{"formula": "TaRu", "sg": "P4/mmm", "xc": "DFT-r2SCAN", "enthalpy of formation [eV per atom]": -0.35}
{"formula": "Ni₃GeS₄", "sg": "C2, No. 5", "xc": "DFT-r2SCAN", "enthalpy of formation [eV per atom]": -0.41}
{"formula": "BaAl2Si2O8", "sg": "P-3", "xc": "DFT-r2SCAN", "incompressibility [GPa]": 89}
{"formula": "PbLu₂Se₄", "sg": "Pnma, No. 62", "xc": "DFT-r2SCAN", "shear modulus G [GPa]": 29, "Young's modulus [GPa]": 73}
{"formula": "NaCl-type magnesium selenide", "xc": "HSE06+D3", "maximum phonon frequency ω_max at Γ (HSE06, no NAC) [cm-1]": 212, "relative contribution of the most intense peak to the total infrared intensity at the HSE06 level [%]": 100, "integrated molar absorption coefficient of the strongest IR line at the HSE06 level [km/mol per formula unit]": 898, "total IR intensity per unit volume (HSE06) [km/mol per Å³]": 23.18, "HSE06 frequency of the most intense IR mode [cm-1]": 212}
{"formula": "EuGd2Te4", "sg": "Pnma", "case": "temperature: 300", "xc": "Boltzmann equation in PET-OMat, on a structure that the potential relaxed and DFT didn't", "remark": "without scattering by spins", "MLIP-based phonon thermal conductivity in the b direction at 300 K from Boltzmann transport theory [W/(m·K)]": 0.91, "lattice thermal conductivity along the c axis at 300 K (BTE, MLIP) [W/(m·K)]": 0.54}
{"formula": "BaZnOTe", "sg": "Cmcm", "xc": "DFT-r2SCAN", "net spin moment [μB/atom]": 0.00}
{"formula": "HfNbB₄", "sg": "Immm, No. 71", "xc": "DFT-r2SCAN", "enthalpy of formation [eV per atom]": -0.93}
{"formula": "SrCuP", "sg": "P6₃/mmc, No. 194", "xc": "DFT-r2SCAN", "V/N [Å^3/atom]": 20.7}
{"formula": "Cu₂MgSiSeS₃", "sg": "Pmn2₁, No. 31", "xc": "DFT-HSE06", "computed band gap [eV]": 2.72}
{"formula": "LiCrBr₄", "sg": "P2/m, No. 10", "xc": "r2SCAN+rVV10", "ρ [g/cm^3]": 4.30, "energy above the convex hull of competing phases [meV/atom]": 24, "cohesive energy of the solid [eV per atom]": 3.14}
{"formula": "BaNiO₃ (barium nickel trioxide)", "sg": "P6₃cm, No. 185", "xc": "DFT-r2SCAN", "net spin moment [μB/atom]": 0.00}
{"formula": "Sc₂CoGe₂", "sg": "C2/m, No. 12", "xc": "DFT-r2SCAN", "ρ [g/cm^3]": 5.75, "energy above the convex hull of competing phases [meV/atom]": 12, "cohesive energy of the solid [eV per atom]": 4.87, "DOS(EF) [per eV per atom]": 0.57}
{"formula": "Pb3GeO5", "sg": "P21", "xc": "DFT-r2SCAN", "incompressibility [GPa]": 30}
{"formula": "MgHgZn₂Se₄", "sg": "I4̄2m, No. 121", "xc": "Boltzmann equation in r2SCAN+rVV10", "wave-like tunneling fraction of the lattice thermal conductivity at 300 K from the Boltzmann transport equation with r2SCAN [%]": 4.28, "ratio of κL in the most conductive direction to that in the least conductive at 300 K (Boltzmann transport, r²SCAN)": 1.30, "r2SCAN BTE phonon thermal conductivity κph in the direction of poorest heat conduction at 300 K [W/(m·K)]": 2.05, "average relative linewidth ⟨Γ/ω⟩ at 300 K from the r2SCAN phonon Boltzmann equation [%]": 2.27, "average lattice thermal conductivity at 300 K from the Boltzmann transport equation with r2SCAN [W/(m·K)]": 2.47}
{"formula": "Rh₂Pd₃", "sg": "R3̄m, No. 166", "case": "(011̄5) facet", "xc": "DFT-PBEsol", "work function [eV]": 5.31}
{"formula": "kesterite-type Cu₂ZnSiTe₄", "xc": "DFT-r2SCAN", "ρ [g/cm^3]": 5.71, "energy above the convex hull of competing phases [meV/atom]": 9, "cohesive energy of the solid [eV per atom]": 3.11, "experiment": "Cu2ZnSiTe4 (stannite, I-42m): density = 5.77 g/cm³ (300 K, X-ray)"}
{"formula": "NiZnAl₄", "sg": "P4/mcc, No. 124", "xc": "DFT-r2SCAN", "shear modulus G [GPa]": 27, "Young's modulus [GPa]": 75}
{"formula": "chalcopyrite zinc tin diphosphide", "sg": "I4̄2d, No. 122", "case": "temperature: 300", "xc": "DFT-PBEsol", "phonon thermal conductivity κph in the best heat-conducting direction at 300 K (Boltzmann transport, PBEsol functional) [W/(m·K)]": 40.38, "average lattice thermal conductivity of the isotopically pure crystal at 300 K (BTE, PBEsol) [W/(m·K)]": 45.23, "PBEsol-BTE ratio of four-phonon to total scattering for heat-transporting modes at T = 300 K [%]": 19.0, "phonon mean free path at 50% cumulative lattice thermal conductivity at 300 K (BTE, PBEsol) [nm]": 486.1, "κ_lat (a axis, 300 K, PBEsol BTE) [W/(m·K)]": 38.70, "κL along b at 300 K (BTE, PBEsol) [W/(m·K)]": 38.70, "experiment": "thermal conductivity = 4.2 W/(m K) (polycrystal, 300 K, flash thermal diffusivity)"}
{"formula": "Nb₃Co", "sg": "Pm3̄n, No. 223", "case": "(211) facet", "xc": "DFT-r2SCAN", "surface energy [J/m^2]": 2.52}
{"formula": "AgCdGaTe₃", "sg": "C222₁, No. 20", "case": "(011) facet", "xc": "r2SCAN+rVV10", "surface energy [J/m^2]": 0.39}
{"formula": "MnNiAl₂", "sg": "P4/mmm, No. 123", "xc": "phonons alone in PBEsol, with the spins held in order, at 300 K", "phonon-limited electron mean free path at 300 K [nm]": 20.0, "phonon contribution to the electrical resistivity at 300 K [micro-ohm cm]": 8.72}
{"formula": "Cu₂CdSiSe₄", "sg": "I4̄2m, No. 121", "case": "temperature: 300, bands: hse06, carriers: holes, doping: 19", "xc": "AMSET without the carriers' screening of phonons (r2SCAN's bands fitted to HSE06's, with spin-orbit coupling)", "p-type carrier mobility at 300 K computed with AMSET [cm²/Vs]": 51, "hole mobility μh at 300 K along the second-highest-mobility axis (AMSET) [cm²/Vs]": 48, "relative contribution of polar optical phonons to hole scattering in the pure crystal at 300 K [%]": 97, "hole POP scattering rate at 300 K (undoped crystal) [per ps]": 46.6, "AMSET carrier mobility at a p-type doping level of 10¹⁹ cm⁻³ and T = 300 K [cm²/Vs]": 35, "p-type conductivity at p = 10¹⁹ cm⁻³ and 300 K (AMSET) [S/cm]": 55}
{"formula": "Hf₃ZrO₈", "sg": "P1, No. 1", "case": "(001) facet", "xc": "DFT-r2SCAN", "surface energy [J/m^2]": 1.65}
{"formula": "AgHg2BSe4", "sg": "I-42m", "case": "(101) surface", "xc": "r2SCAN+rVV10", "remark": "perhaps lowered by a distortion", "surface energy [J/m^2]": 0.36}
{"formula": "Sc₂TiO₅", "sg": "Cmcm, No. 63", "case": "temperature: 300", "xc": "Boltzmann equation in PET-MAD, on a structure that the potential relaxed and DFT didn't", "relative coherence contribution to the lattice thermal conductivity at 300 K (BTE, machine-learned potential) [%]": 10.95, "four-phonon scattering fraction for heat-carrying phonons at 300 K (BTE, MLIP) [%]": 13.2, "phonon mean-free-path at a normalised accumulated thermal conductivity of 0.5 at 300 K (Peierls–Boltzmann equation, ML interatomic potential) [nm]": 22.7, "a-axis lattice thermal conductivity at 300 K (BTE, machine-learned potential) [W/(m·K)]": 8.68, "MLIP-based phonon thermal conductivity in the b direction at 300 K from Boltzmann transport theory [W/(m·K)]": 6.13, "lattice thermal conductivity along the c axis at 300 K (BTE, MLIP) [W/(m·K)]": 6.01}
{"formula": "MgBeTe₂", "sg": "I4̄2d, No. 122", "case": "temperature: 300, mass of: Mg, mass: 112.4", "xc": "Boltzmann equation in r2SCAN, with Mg's mass set to 112.4", "average lattice thermal conductivity at 300 K (BTE, r2SCAN) with the atomic mass of one element changed [W/(m·K)]": 7.40, "lattice thermal conductivity along the most conductive direction at 300 K (BTE, r2SCAN, atomic mass of one element changed) [W/(m·K)]": 7.81, "κ_lat along the lowest-conductivity axis (T = 300 K, BTE, r²SCAN, mass of one atomic species changed) [W/(m·K)]": 6.57, "lattice thermal conductivity anisotropy κ_max/κ_min at 300 K with one element's mass changed (BTE, r2SCAN)": 1.19, "κ_lat (avg., isotopically pure, 300 K, r2SCAN-BTE, mass of one element modified) [W/(m·K)]": 7.76, "mean phonon Γ/ω at 300 K (r2SCAN BTE, atomic mass of one species altered) [%]": 0.68}
{"formula": "K₂SeS₂", "sg": "Cmc2₁, No. 36", "xc": "DD-RSH-CAM with spin-orbit coupling", "computed band gap [eV]": 2.79}
{"formula": "pyrite-type copper diselenide", "xc": "isotropic Eliashberg theory in PBEsol", "superconducting critical temperature Tc from the isotropic Eliashberg equations [K]": 2.9, "experiment": "superconducting temperature = 2.4 K (pyrite, synthesized under high pressure)"}
{"formula": "TaOsTe₄", "sg": "Pmn2₁, No. 31", "xc": "Meep, on r2SCAN+rVV10", "wire-grid polarizer extinction ratio at 248 nm [dB]": 34.6, "transmission of the wire grid at 248 nm [%]": 45}
{"formula": "Cs₂SnAs₂", "sg": "Ibam, No. 72", "case": "temperature: 300", "xc": "DFT-HSE06", "κL along c at 300 K (HSE06, phonon BTE) [W/(m·K)]": 1.28}
{"formula": "PtCrSbO₆", "sg": "P2₁, No. 4", "xc": "r2SCAN+U", "enthalpy of formation [eV per atom]": -1.56}